LiBiV₄O₁₂ in P1̄, no. 2, pressure: 10 GPa | LDA+U | calculated min. direct gap: 1.573 eV
ordered Zr₀.₂₅Ti₀.₇₅O₂ in P4̄m2, no. 115, (110)-plane biaxial strain: -3.6% | GW (G0W0 from PBEsol) | calculated min. direct gap: 3.754 eV
Sr2TiGeO6 in Fm-3m | PBE+U | calculated min. direct gap: 3.033 eV
paratellurite (tellurium dioxide), (001)-plane biaxial strain: +1.6% | HSE06@PBE | calculated min. direct gap: 3.902 eV; vs observed: unstrained TeO2 (alpha-TeO2 (paratellurite), P41212): smallest direct gap = 3.79 eV (powder, diffuse reflectance spectroscopy)
SnGe3SSe3 in Pm | PBE0@PBE | calculated min. direct gap: 1.734 eV
zinc-blende cadmium selenide in F4̄3m, no. 216 | GW (G0W0 from PBEsol) | calculated min. direct gap: 1.309 eV; vs observed: band gap = 1.7 eV (sphalerite, 300 K, direct)
CdZnSSe in P3m1, no. 156, using the HgZnSSe cell parameters | DFT (LDA) | calculated min. direct gap: 0.537 eV; vs observed: Cd0.5Zn0.5S0.5Se0.5 (wurtzite, P63mc): band gap = 2.45 eV (film, 300 K, optical transmission)
SnSiO4 in Cmmm | TPSS | calculated min. direct gap: 1.957 eV